HSE06 predicts that monoclinic Pd₂RhO₄ [C2/m] has a calculated band gap of 0.00 eV. HSE06 predicts that monoclinic CsRbK₂V₂O₇ [C2/m] has a calculated band gap of 5.07 eV. HSE06 predicts that orthorhombic Ge₂O₃(SO₄) [Pmn2₁] has a calculated band gap of 5.44 eV. HSE06 gives triclinic PuPS₄ [P1̄] a calculated band gap of 2.71 eV. HSE06 gives monoclinic LaCuSeS [P2₁/c] a calculated band gap of 1.64 eV. HSE06 gives tetragonal K₃NiH₅ [P4/mbm] a calculated band gap of 3.96 eV. HSE06 gives C12H8Cl6O2 [P-1] a calculated band gap of 4.44 eV. r2SCAN+rVV10 gives orthorhombic CsKCu₂I₄ [I222] a calculated band gap of 2.71 eV. HSE06 predicts that trigonal ScAlWO₆ [P3̄1c] has a calculated band gap of 4.38 eV. GW (G0W0@r2SCAN) predicts that orthorhombic Sr₂PO₃N [Pnma] has a calculated band gap of 6.25 eV. HSE06 gives Cs3NdAc2Te6 [C2/m] (remark: 4f levels left out) a calculated band gap of 2.31 eV. r2SCAN+rVV10 gives monoclinic Li₂Pb₃NpSe₆ [C2/m] a calculated band gap of 0.93 eV. HSE06 predicts that rhombohedral Na₃Ag₃ZnF₈ [R3̄m] has a calculated band gap of 3.76 eV. HSE06 predicts that hexagonal SrMgSn [P6̄2m] has a calculated band gap of 0.00 eV. HSE06 gives orthorhombic Nb₂SbO₇F [Cmmm] a calculated band gap of 3.17 eV. r2SCAN+U+rVV10 predicts that C2H7CoO8P [P21/c] has a calculated band gap of 3.79 eV. HSE06 predicts that orthorhombic Ba₅Ir₂O₁₀ [C222₁] has a calculated band gap of 1.33 eV. HSE06 gives rhombohedral tin disulfide [R3̄m] a calculated band gap of 2.17 eV. Experiment gives SnS2 (2H polytype, hexagonal layered, P-3m1) a band gap of 2.25 eV (single crystal, 300 K, FTIR optical absorption). HSE06 predicts that rhombohedral Rb₂PbTe₃O₁₂ [R3̄m] has a calculated band gap of 2.33 eV. r2SCAN predicts that monoclinic Ni₄PdN [C2/c] has a calculated band gap of 0.00 eV. HSE06 predicts that rhombohedral CrHf₃Te₈ [R3̄m] has a calculated band gap of 0.00 eV. HSE06 gives tetragonal Al₂BiAs [I4̄2d] a calculated band gap of 1.40 eV. HSE06 predicts that monoclinic Eu₅SiO₄Cl₆ [C2/c] has a calculated band gap of 3.12 eV. r2SCAN gives monoclinic NaCuSe₃ [C2/c] a calculated band gap of 0.00 eV.